Formula; Space group; System; Theory; Remark; Result; experiment
CuPdSrGe2; I-4m2, No. 119; -; PBEsol; -; mean atomic volume 18.8 Å^3/atom; -
U2SbN2; I4/mmm, No. 139; -; r²SCAN; -; net magnetization 0.60 Bohr magnetons per atom; -
Pb5SSe3Te; Cm, No. 8; -; r²SCAN; -; mean atomic volume 29.9 Å^3/atom; -
HfSn2S3Se3; -; Pb substituting for Sn (next to 4 S and 2 Se) in a sheet, 16.7% Pb; LDA; -; E_vac − E_CBM 5.99 eV; -
CuIrBa2O6; I4/m, No. 87; -; PBEsol; not the ground state; maximum local spin moment 1.025 Bohr magnetons; -
Sc4Ag2InAl; R-3m; (10-10) surface, 4.2 Å film; r2SCAN+D3(BJ)-ATM; -; DOS within ~0.2 eV of E_F 1.155 states/eV per atom; -
V4In2CN; P-3m1; -; PBEsol+DMFT; -; "largest persistent d-electron local moment in the paramagnet 0.291 Bohr magnetons; max. d-shell μ_inst 1.873 Bohr magnetons"; -
Co3PdNi2; P-6m2; (11-20) surface, 5.1 Å film; vdW-DF2; doubtful; spin polarisation in the vicinity of the Fermi level -80.13 %; -
AlGa6N7; I-4m2, No. 119; C_N (site 2 of 4), 14.3% C; HSE06; doubtful: the run may have ended in a false, metastable or unconverged electronic or spin state; "calculated maximum gap around the Fermi energy 1.709 eV; total spin moment m_s of the cell 0.000 Bohr magnetons; maximum local spin moment 0.000 Bohr magnetons"; -
InPd7; -; (100) slab, about 8 Å thick, with Al for the outermost In; PBEsol; -; DOS within ~0.2 eV of E_F 1.302 states/eV per atom; -
InTiF5; Imm2; (010) surface, 13.4 Å film; HSE06; -; calculated minimum direct band gap 2.545 eV; -
TaBiBa2O6; R-3, No. 148; La_Ta, 1 in 4; optB88-vdW; doubtful: the moment doesn't fit the electron count, so bands are partly filled on this k-mesh; "total spin moment m_s of the cell 1.427 Bohr magnetons; maximum local spin moment 0.122 Bohr magnetons"; -
NiPdCo5Fe7; P4mm, No. 99; Ru_Co (site 3 of 5), 20% Ru; PBEsol; -; "a-axis length 2.678 Å; cell length c 22.35 Å; average nearest-neighbor distance at the 8-coordinate dopant site 2.562 Å; per-atom volume change ΔV/V_0 1.178 %"; -
Sn2InPd3; Cmcm, No. 63; -; HISS; -; calculated E_g 0.00 eV; -
Sr2CuGaO3S; P4/nmm; (100) surface, 5.8 Å film; HSE06; -; calculated E_g 0.70 eV; bulk Sr2CuGaO3S (P4/nmm): band gap = 2.43 eV (powder, diffuse reflectance)
NiSc3C4; Immm, No. 71; -; r2SCAN-L; -; DOS within ~0.4 eV of E_F 0.311 states/eV per atom; -
SnHgCu2S2Se2; Fmm2, No. 42; Cl_Se, 25% Cl; PBEsol+D3(BJ); doubtful: the moment doesn't fit the electron count, so bands are partly filled on this k-mesh; "total spin moment m_s of the cell 0.847 Bohr magnetons; maximum local spin moment 0.162 Bohr magnetons"; -
InP; P42/mnm; (001) surface, 6.2 Å film; WC; doubtful: it includes the strain energy of another functional's geometry; surface energy 0.73 J/m^2; InP (F-43m): surface energy = 0.86 J/m² ((110) face, fracture surface energy)
ZnCrZr2(110) slab; P4/mmm, No. 123; 11.5 Å film; BEEF-vdW; doubtful: it includes the strain energy of another functional's geometry; surface energy 1.81 J/m^2; -
NiB4; R-3m; -; PET-OMat-S (machine-learned potential); -; "Voigt–Reuss–Hill shear modulus 154.6 GPa; E_VRH 382.2 GPa; elastic stiffness constant C11 384.6 GPa; elastic stiffness constant C12 121.6 GPa; elastic stiffness constant C13 165.1 GPa; elastic stiffness constant C33 541.0 GPa"; -
PbMn2Cl6; P-31m; (10-11) surface, 12.4 Å film; r2SCAN+rVV10; -; net magnetization 1.11 Bohr magnetons per atom; -
Mg2Cd2ZnTe5; Cm; neutral Cu interstitial, 40-atom cell, from the pure elements; HSE06; doubtful: it includes the strain energy of another functional's geometry; E_form 1.84 eV; -
Co8NiPt2; Cm; -; r2SCAN+rVV10; doubtful: it includes the strain energy of another functional's geometry; E_form -0.06 eV/atom; -
Al4Cu2Ir2Ru(100) slab; I-4m2, No. 119; 6.1 Å film; HSE12s; -; work function Φ 4.44 eV; -